Calculated properties

| compound | symmetry | system | theory | remark | result | experiment |
|---|---|---|---|---|---|---|
| Ba2Sb2O7 | Imma, no. 74 | - | G0W0 with spin-orbit coupling | - | computed band gap 3.38 eV | - |
| ilmenite-type zinc metatitanate(0001) surface | - | - | r2SCAN+U+rVV10 | - | surface energy 0.94 J/m² | - |
| WTa3Ti2 | P-1, no. 2 | - | DFT-r2SCAN | - | bulk modulus 182 GPa | - |
| CrSc3C4 | Immm, no. 71 | NM calculation | DFT-r2SCAN | - | energy of formation -0.46 eV per atom | - |
| Mg2PdAg | P4/mmm | - | the RPA on formation and cohesion (on r2SCAN's orbitals) | - | cohesive energy by the RPA 2.73 eV per atom; formation energy by the RPA -0.46 eV per atom | - |
| boron carbide(31-1) surface | Cm, no. 8 | - | DFT-r2SCAN | may be polar | surface energy 3.23 J/m² | - |
| ThCr2Si2 | I4/mmm | - | DFT-r2SCAN | - | shear modulus 78 GPa; Young's modulus 191 GPa | - |
| NaAg4F5 | I4/m | - | an optimally tuned hybrid with spin-orbit coupling | - | computed band gap 3.12 eV | - |
| NiLaGe3 | I4mm, no. 107 | - | DFT-r2SCAN | - | volume 18.7 Å³ per atom | - |
| Co7Hf2(130) surface | Fmmm, no. 69 | - | DFT-r2SCAN | - | surface energy 2.53 J/m² | - |
| Mn2RaAs2 | I4/mmm, no. 139 | - | DFT-r2SCAN | - | density 6.62 g/cm³; energy above competing phases -194 meV/atom; cohesive energy 3.68 eV/atom | - |
| cubic perovskite sodium magnesium hydride | - | - | DFT-r2SCAN | - | mass that the first step gives off as H2 4.01 % | - |
| Ni2Sr3H9 | P-3m1, no. 164 | - | DFT-r2SCAN | - | mean energy to give off all its H2 1.57 eV per molecule; mass that it can give off as H2 2.33 % | - |
| CaLiSb | Pnma, no. 62 | temperature: 300 | DFT-HSE06 | - | lattice thermal conductivity in its best direction at 300 K by the Boltzmann equation in HSE06 4.24 W/(m K); mean lattice thermal conductivity with one isotope of each element at 300 K by the Boltzmann equation in HSE06 3.74 W/(m K); share of the heat-carrying phonons' scattering that is by four-phonon collisions at 300 K by the Boltzmann equation in HSE06 8.8 %; free path beyond which half of the heat is carried at 300 K by the Boltzmann equation in HSE06 29.0 nm; lattice thermal conductivity along a at 300 K by the Boltzmann equation in HSE06 4.06 W/(m K); lattice thermal conductivity along b at 300 K by the Boltzmann equation in HSE06 4.24 W/(m K) | - |
| Mo4Lu2O15(100) surface | P21/c, no. 14 | - | DFT-r2SCAN | - | surface energy 0.44 J/m² | - |
| NiVGe | Pnma, no. 62 | - | DFT-r2SCAN | - | density 7.66 g/cm³; energy above competing phases -56 meV/atom; cohesive energy 4.80 eV/atom; states at Fermi level 0.15 per eV per atom | - |
| Ti2CoNi | Fm-3m | (211) surface | DFT-r2SCAN | - | work function 3.76 eV | - |
| PdAs2 | C2/c | (201) surface | DFT-r2SCAN | - | surface energy 1.02 J/m² | - |
| RuCuO4 | Cmmm, no. 65 | - | DFT-HSE06 | - | net moment 0.00 μB per atom | - |
| RbB6 | Pm-3m | - | DFT-r2SCAN | - | energy of formation -0.01 eV per atom | - |
| NaKSe3(111) surface | Cmc21, no. 36 | - | DFT-r2SCAN | - | surface energy 0.24 J/m² | - |
| Sb3AsS6 | Pmc21, no. 26 | - | diffusion Monte Carlo on cohesion (with LDA's fixed nodes, against r2SCAN+rVV10) | - | correction by diffusion Monte Carlo to the cohesive energy -0.22 eV per atom | - |
| Heusler Co2TiAl | Fm-3m | - | DFT-r2SCAN | not an altermagnet | spin polarisation of a current along its best direction 0.00 %; largest altermagnetic splitting 0.00 eV; mean altermagnetic splitting 0.000 eV | - |
| VMg2O3 | C2/m, no. 12 | start: HSE06 | spin-polarised G0W0@HSE06 | - | margin from the conduction edge up to the lowest empty d level by G0W0 from HSE06 1.33 eV | - |
| CeScSi-type TiTbGe | - | - | DFT-r2SCAN | - | volume 21.2 Å³ per atom | TiTbGe (P4/nmm): volume = 21.07 Å³/atom (diffraction) |
| ordered MgSe0.5S0.5 | P-4m2, no. 115 | - | diffusion Monte Carlo on cohesion (with LDA's fixed nodes) | - | cohesive energy by diffusion Monte Carlo 3.73 eV per atom | - |
| Sn2Li6O7 | P-1, no. 2 | ion: Li, by: vacancy, directions: 1 | a search for hops corrected in HSE06 (with a learned potential, which alone relaxed some or all structures) | - | migration barrier for Li by vacancies along the easiest path, by HSE06 0.87 eV | - |
| MoZrO4(010) surface | Cmmm, no. 65 | - | DFT-r2SCAN | - | surface energy 1.24 J/m² | - |
| BeNaAsO4 | I-4, no. 82 | - | diffusion Monte Carlo on cohesion (with LDA's fixed nodes, against r2SCAN+rVV10) | - | correction by diffusion Monte Carlo to the cohesive energy -0.10 eV per atom | - |
| Sr4LiB3N6 | Im-3m, no. 229 | - | DFT-HSE06 | - | computed band gap 3.21 eV | - |
| MgGa2SnN4 | I-4 | (110) surface | DFT-r2SCAN | may be polar | surface energy 2.02 J/m² | - |
| Al17O21N3 | P1 | - | diffusion Monte Carlo on cohesion (with LDA's fixed nodes, against r2SCAN) | - | correction by diffusion Monte Carlo to the cohesive energy -0.03 eV per atom | - |